r²SCAN predicts that CsRbMoO4 in P2_1/m has a volume of 22 Å³ per atom.

r²SCAN gives Fr2Li3GaO4 in Ibam a volume of 16 Å³ per atom.

r2SCAN+rVV10 predicts that Tl3PaI2Cl6 in C2/m has a volume of 36 Å³ per atom.

r²SCAN predicts that Rb3(AsF6)F in P4/mbm has a volume of 18 Å³ per atom.

r2SCAN+rVV10 gives LaAcCuSe4 in P2_1/m a volume of 26 Å³ per atom.

r2SCAN+rVV10 predicts that K3AsSe3 in P2_13 has a volume of 32 Å³ per atom.

r²SCAN predicts that Fr2KLaF6 in Fm-3m has a volume of 23 Å³ per atom.

r²SCAN predicts that YNi5 in P6/mmm has a volume of 13 Å³ per atom. When YNi5 (P6/mmm) is measured, the volume is 13.65 Å³/atom (diffraction).

r²SCAN predicts that Ta2NbAl2 in P4/mbm has a volume of 17 Å³ per atom.

r²SCAN gives CeCuMgS3 in P21/m a volume of 20 Å³ per atom.

r2SCAN+U predicts that CsGaUBr6 in P-31c has a volume of 45 Å³ per atom.

r²SCAN predicts that CaIrZnSi2 in I-4m2 has a volume of 17 Å³ per atom.

r2SCAN+rVV10 predicts that CsNp2Se6 in C2/m has a volume of 31 Å³ per atom.

r2SCAN+U gives Cs2NaMo3F12 in R-3m a volume of 18 Å³ per atom.

r2SCAN+rVV10 predicts that RbPuGeS3 in P2_1/m has a volume of 29 Å³ per atom.

r²SCAN predicts that RuIrGa2 in Fm-3m has a volume of 14 Å³ per atom.

r²SCAN gives VRh4Zn3 in Pmmm a volume of 13 Å³ per atom.

r²SCAN predicts that BaPd2Cu3 in P6/mmm has a volume of 18 Å³ per atom.

r²SCAN gives Y6Ag5Bi in Immm a volume of 25 Å³ per atom.

r²SCAN predicts that LaRh6Ge3Si in P-6m2 has a volume of 15 Å³ per atom.

r²SCAN predicts that magnesium selenate (MgSeO4) in Cmcm has a volume of 12 Å³ per atom.

r2SCAN+U+rVV10 predicts that BaAgCuBr5 in C2/c has a volume of 30 Å³ per atom.

r2SCAN+rVV10 gives Cs2NaTl3Cl6 in C2/m a volume of 33 Å³ per atom.

r2SCAN+U+rVV10 predicts that K2NaVI6 in R-3 has a volume of 38 Å³ per atom.

r²SCAN gives SrRuO4F in C2/m a volume of 17 Å³ per atom.

r²SCAN gives CaIrPdGe2 in I-4m2 a volume of 18 Å³ per atom.

r²SCAN gives SrCu2F6 in C2/m a volume of 14 Å³ per atom.

r²SCAN gives TiMnRhAl in I-4m2 a volume of 14 Å³ per atom.

r²SCAN predicts that ScCu2Si in Cmcm has a volume of 14 Å³ per atom.

r²SCAN predicts that LaAg3F12 in R-3c has a volume of 13 Å³ per atom.

r2SCAN+rVV10 gives Sr2AgAs in Amm2 a volume of 29 Å³ per atom.

r²SCAN predicts that HfNbAu in P4/nmm has a volume of 19 Å³ per atom.